ordered W0.25Mo0.75SSe (P-6m2), neutral Se vacancy (V_Se) (next to 3 Mo), supercell of 36 atoms by MGGAC => calculated largest energy gap near the Fermi level 0.233 eV, calculated E_LUMO − E_HOMO 0.233 eV
TiW4(100) surface (I4/m), film thickness 10.6 Å by r2SCAN+SOC => density of states within about 0.2 eV of the Fermi energy 0.707 states/eV per atom
Ti3InN(100) surface (C2/m), film thickness 4.4 Å by WC (remark: doubtful: it includes the strain energy of another functional's geometry) => surface energy σ 1.77 J/m²
Mg3Cd3S5Se (Pm), neutral Cd-on-Mg antisite (Cd_Mg) (site 2 of 3), supercell of 24 atoms by r2SCAN => mean outward relaxation of the nearest neighbours around the defect 0.075 angstrom, maximum host-atom displacement Δr_max 0.092 angstrom
Ga5P3Sb2 (Imm2) by PBEsol (remark: without LO-TO splitting) => highest phonon wavenumber at q = 0 (without LO–TO splitting) 368 cm-1
Zn3In2Se6 (P3m1), neutral Se vacancy (V_Se) (next to 3 In and 1 Zn), supercell of 33 atoms by r2SCAN+D3(BJ) => mean outward relaxation of the nearest neighbours around the defect 0.124 angstrom, maximum host-atom displacement Δr_max 1.647 angstrom
Zr5Pb3O (P63/mcm), Cl substituting for O, 1 in 4 by LDA (remark: doubtful: it includes the strain energy of another functional's geometry) => substitution energy E_sub 2.94 eV
PbFCl-type CeOCl(100) surface, film thickness 4.0 Å by r2SCAN => largest local magnetic moment (spin contribution) 0.974 Bohr magnetons
Gd2OS2 (P2_1/c) by PBEsol => largest local magnetic moment (spin contribution) 6.848 Bohr magnetons
FePd3Pt (Cm) by MACE-MPA-0 (machine-learned potential) => arithmetic mean of the Voigt and Reuss shear moduli 65.15 GPa, Hill-averaged Young's modulus 174.7 GPa, highest zone-center phonon frequency of the computed cell 194.0 cm-1, formation energy referenced to the I4/m phases of FePt4 and FePd4 -7.939 meV atom⁻¹, Voigt-Reuss-Hill Poisson ratio ν_VRH 0.341, longitudinal sound velocity vl (polycrystalline) 4.611 km s⁻¹
Zr3PtN (Cmcm), neutral N vacancy (V_N), supercell of 30 atoms by PBEsol => density of states within about 0.4 eV of the Fermi energy 0.621 states/eV per atom
LiMnF4 (P2_1/c) by HSE06 => V/N 11.1 Å³ per atom
Sc6S5 (C2/m) by PET-OMAD-S (machine-learned potential) (remark: without LO-TO splitting) => highest phonon wavenumber at q = 0 (without LO–TO splitting) 370 cm-1
ZrReSe4 (C2/m), 2D form, 2 layers thick by rVV10 (remark: doubtful: the cells may differ in a second way, such as a distortion that only some of them made, so their differences needn't come from the stated change) => density of states within about 0.2 eV of the Fermi energy 0.443 states/eV per atom
Sc3Pt2, (10-10)-cut slab, thickness ≈ 12 Å, Ni substituted for the outermost Pt by HSE06 => calculated VBM–CBM gap 0.00 eV
post-perovskite MgGeO3 (Cmcm), Fe substituting for Ge, 1 in 6 by DD-RSH-CAM (remark: doubtful: the run may have ended in a false, metastable or unconverged electronic or spin state) => calculated largest energy gap near the Fermi level 3.904 eV, calculated E_LUMO − E_HOMO 3.904 eV, total magnetization of the cell 2 Bohr magnetons, largest local magnetic moment (spin contribution) 2.433 Bohr magnetons [measured: undoped MgGeO3 (Pbca): optical gap = 5.68 eV (polycrystal, 295 K, diffuse reflectance)]
RuIr3(110) surface (P4/mmm), film thickness 3.8 Å by HSE06 (remark: doubtful: it includes the strain energy of another functional's geometry) => surface energy σ 3.42 J/m²
Cu2Ga6As3PTe4 (Fmm2) by PET-MAD-S 1.6+D3(BJ) (machine-learned potential) => arithmetic mean of the Voigt and Reuss shear moduli 33.14 GPa, Hill-averaged Young's modulus 84.03 GPa, highest zone-center phonon frequency of the computed cell 331.4 cm-1, formation energy referenced to the P-4m2 phases of CuGa3As2Te2 and CuGa3P2Te2 1.268 meV atom⁻¹, Voigt-Reuss-Hill Poisson ratio ν_VRH 0.268, longitudinal sound velocity vl (polycrystalline) 4.316 km s⁻¹
CoAgCu3 (I4mm), neutral Cu vacancy (V_Cu) (next to 4 Ag, 4 Co and 4 Cu), relative to the pure elements, supercell of 25 atoms by PBEsol => defect formation enthalpy ΔHf 1.29 eV
ordered InGaSe2.5Te0.5 (Cm), 2D form, 1-layer slab by BEEF-vdW (remark: doubtful) => ionisation energy 5.89 eV
MnFe4Ni5(110) surface (P4/m), film thickness 11.7 Å by r2SCAN => magnetic moment per atom 1.93 μB per atom
Au2Cu3InSn6 (Cm), neutral Cu vacancy (V_Cu) (next to 1 Au, 1 Cu and 6 Sn), supercell of 36 atoms by r2SCAN => density of states within about 0.4 eV of the Fermi energy 0.347 states/eV per atom
MgHfFe4 (F-43m), neutral Hf vacancy (V_Hf), supercell of 24 atoms by TM => density of states within about 0.4 eV of the Fermi energy 0.950 states/eV per atom, spin polarisation near the Fermi level -12.69 %, total magnetization of the cell 27.49 Bohr magnetons, largest local magnetic moment (spin contribution) 1.866 Bohr magnetons
TiFe2Co5(100) surface (I4/mmm), film thickness 9.6 Å by r2SCAN (remark: doubtful) => magnetic moment per atom 1.69 μB per atom
YPd2Si2, (100) film, about 8 Å thick, with Ni for the outermost Pd by optB86b-vdW (remark: doubtful) => density of states within about 0.2 eV of the Fermi energy 0.593 states/eV per atom
ordered Ag2Te0.5SeS1.5 (C2/m) by LDA (VWN) => density of states within about 0.4 eV of the Fermi energy 0.478 states/eV per atom
ScHf4Rh5 (P4/mmm), (110) surface, 9.2 Å film by HSE06 (remark: doubtful: it includes the strain energy of another functional's geometry) => surface energy σ 1.45 J/m²
Pd6AuSb2 (C2/m) by BEEF-vdW => density of states within about 0.4 eV of the Fermi energy 0.452 states/eV per atom
ordered Hg0.75Zn0.25Te (R3m) by Stillinger-Weber (force field) => V/N 32.2 Å³ per atom
Zr4RuRh (P4/mmm) by r2SCAN+rVV10 => density of states within about 0.4 eV of the Fermi energy 0.817 states/eV per atom
Y3MnAl3Si2 (P-62m) by r2SCAN (remark: not the ground state) => density of states within about 0.4 eV of the Fermi energy 0.429 states/eV per atom, spin polarisation near the Fermi level -20.12 %, largest local magnetic moment (spin contribution) 2.909 Bohr magnetons
Hf4TeSe3H4I4 (R3m) by rVV10 => V/N 21.8 Å³ per atom